Calculated properties

## Ca2ZnN2 [No. 139], point defect H(i)⁰, 25-atom supercell, referenced to the pure elements
PBEsol results
defect formation energy: 0.08 eV

## NaNCO [R3m], (11-20) surface, 5.2 Å film
LAK results
IP: 6.22 eV

## FeNiB2 [No. 26], (010) surface plane, d_slab = 7.8 Å
r2SCAN results
remark: doubtful
E_vac − E_F: 5.20 eV

## Na2BrF [No. 123], (110) surface plane, d_slab = 8.4 Å
rSCAN results
electron affinity χ: 1.77 eV

## Pb2SSe [P4/mmm], (110) surface, 8.9 Å film
HSE03 results
computed E_g (direct): 1.011 eV
measured: bulk PbS0.5Se0.5 (alloy, Fm-3m): band gap = 0.33 eV (300 K)

## LiI [No. 225]
PBEsol results
cell volume per atom: 25.9 Å³/atom
measured: volume = 27.00 Å³/atom (diffraction)

## YAuZn4 [No. 191], (11-20) surface plane, d_slab = 4.4 Å
r2SCAN+rVV10 results
E_vac − E_F: 4.25 eV

## CoTe2 [P-3m1]
rev-vdW-DF2 results
cell volume per atom: 22.4 Å³/atom
measured: CoTe2 (Pnnm): volume = 21.60 Å³/atom (diffraction)

## bct Sn [I4/mmm], (110) surface, 10.0 Å film
PBE results
E_vac − E_F: 4.09 eV
measured: Sn (I41/amd): work function = 4.4 eV (W0 in W = W0 + alpha T, extrapolated to 0 K, thermionic emission)

## Pt3PdGe2Si2 [No. 6]
LDA results
electronic density of states near the Fermi level (within about 0.4 eV): 0.270 states/eV per atom

## Mg4Se3Te [Cm], neutral Mg vacancy (site 2 of 4), 32-atom cell, from the pure elements
MACE-MPA-0 (machine-learned potential) results
defect formation energy: 2.97 eV

## ZrN [No. 139], point defect V(Zr)⁰, 32-atom supercell at +3% equibiaxial strain parallel to (001), Zr-rich growth conditions
PBE results
defect formation energy: 3.18 eV

## TiSn3S7Te [R3m], neutral Sn vacancy, 24-atom cell
LDA results
computed electronic gap between occupied and empty levels: 0.000 eV

## rutile CrO2, point defect H(i)⁰, cell size N_atoms = 24
r2SCAN results
electronic density of states near the Fermi level (within about 0.4 eV): 0.245 states/eV per atom
electron spin polarization in an energy window around E_F: 100 %
net spin magnetic moment per cell: 17 μB
maximum local spin moment: 2.369 μB

## CaN2 [I4/mmm]
PBEsol results
E_f: -0.62 eV atom⁻¹

## HfZrGe2 [Pmmn], (100) surface, 6.0 Å film
PBE results
avg. NN distance r_NN: 2.743 angstrom
slab thickness d between the centres of the outermost atoms: 4.329 angstrom
minimum nearest-neighbour distance: 2.699 angstrom

## wolframite-type ScNbO4 [No. 13]
SevenNet-0 (machine-learned potential) results
cell volume per atom: 12.1 Å³/atom

## La2FeAlO6 [No. 148], point defect V(Al)⁰, cell size N_atoms = 40
PBEsol results
maximum local spin moment: 3.585 μB

## RbScO2 [No. 194], point defect Pb(Sc), -4.5% (0001) epitaxial strain, dopant fraction 1/8
PBE results
cell length a: 3.137 angstrom
c: 13.18 angstrom
⟨d⟩ from the doped site to its 6 NNs: 2.305 angstrom
atomic volume change ΔΩ/Ω_0: 1.001 %

## CuO [No. 131], (101) surface plane, d_slab = 10.2 Å
rev-vdW-DF2 results
E_vac − E_F: 5.65 eV
measured: CuO (C2/c): work function = 5.34 eV (photoemission)

## BN [No. 187], isolated sheet, number of layers: 5
LDA results
IP: 6.17 eV

## BaSrPI [No. 160], (11-20) surface plane, d_slab = 6.9 Å
LDA results
electron affinity χ: 2.68 eV

## delta-TiH2 [Fm-3m], Sn substituting for Ti, 1 in 16
r2SCAN results
cell length a: 4.452 angstrom
⟨d⟩ from the doped site to its 8 NNs: 2.579 angstrom
atomic volume change ΔΩ/Ω_0: 2.909 %

## antifluorite Li2S [No. 225], (111) surface plane, d_slab = 9.9 Å
MACE-MPA-0+D3(BJ) (machine-learned potential) results
specific surface energy: 0.64 J m⁻²